Computed values

| Crystal | Space group | Case | expt. | Method | Remark | Result |
|---|---|---|---|---|---|---|
| NbTaO5 | P2/m | biaxially strained by -1% in the (010) plane | - | PET-OMAD-S+D3(BJ) (machine-learned potential) | - | energy relative to the unstrained cell 3.942 meV/atom; mean in-plane stress, positive in tension -5.395 GPa |
| TaAl | Cmmm | - | - | r²SCAN | - | volume 16.6 Å³ per atom |
| ScAlO3 | R3 | -0.5% biaxial strain in the (0001) plane | - | PBEsol | - | calculated band gap 4.45 eV |
| Ti2SiO | Cmmm | - | - | PBEsol | - | volume 13.5 Å³ per atom |
| In4CuAg | I422 | uniaxial strain ∥ [001]: +2% | - | PBEsol | without LO-TO splitting | highest zone-center phonon frequency 177 cm⁻¹ |
| ordered Hf0.5Zr0.5O2 | P21/c | - | - | PBE | - | volume 12.7 Å³ per atom |
| antiperovskite MgCNi3 | - | biaxially strained by -2.4% in the (001) plane | - | SevenNet-0 (machine-learned potential) | - | energy relative to the unstrained cell 7.967 meV/atom; mean in-plane stress, positive in tension -5.107 GPa |
| OsLiO3 | R-3c | biaxially strained by +1.5% in the (0001) plane | - | PBEsol | - | volume 9.9 Å³ per atom |
| WTiSe2Te2 | P3m1 | - | - | PBE+D3(BJ) | - | formation energy -0.54 eV per atom |
| FeHo2Si3 | P63/mmc | - | - | PBE | 4f levels left out | calculated gap between filled and empty bands at the mesh's k-points, which can be wider than the band gap (0 if under 0.1 eV) 0.00 eV |
| α-AlLiO2 | - | biaxially strained by +2% in the (0001) plane | unstrained AlLiO2 (P41212): volume 10.43 Å³/atom (345 K, diffraction) | rigid-ion Morse (force field) | - | volume 8.2 Å³ per atom |
| ordered PbZr0.5Ti0.5O3 | P4/mmm | - | - | LDA | doubtful | mean electron effective mass 0.72 electron masses |
| ordered In0.75Al0.25P | Pmm2 | in the In3AlAs4 lattice | - | PBEsol | - | shear modulus (Hill average) 33.28 GPa; Young's modulus (Hill average) 78.99 GPa; Poisson's ratio (Hill average) 0.187; longitudinal speed of sound in a polycrystal 4.741 km/s; transverse speed of sound in a polycrystal 2.942 km/s |
| ScB2N3 | C2/m | - | - | rVV10 | - | density 3.286 g/cm³; mean distance to the nearest neighbour 1.573 Å; lattice constant a 11.37 Å; lattice constant b 2.616 Å; lattice constant c 7.918 Å; β of the conventional cell 111.3 ° |
| ordered HgS0.5Se0.5 | P-4m2 | - | - | PBE | - | volume 28.9 Å³ per atom |
| CdCl2 | Pbcn | - | CdCl2 (R-3m): band gap 6.4 eV (single crystal, near-normal-incidence reflectance) | PBEsol+D3(BJ) | - | calculated smallest direct gap 2.249 eV |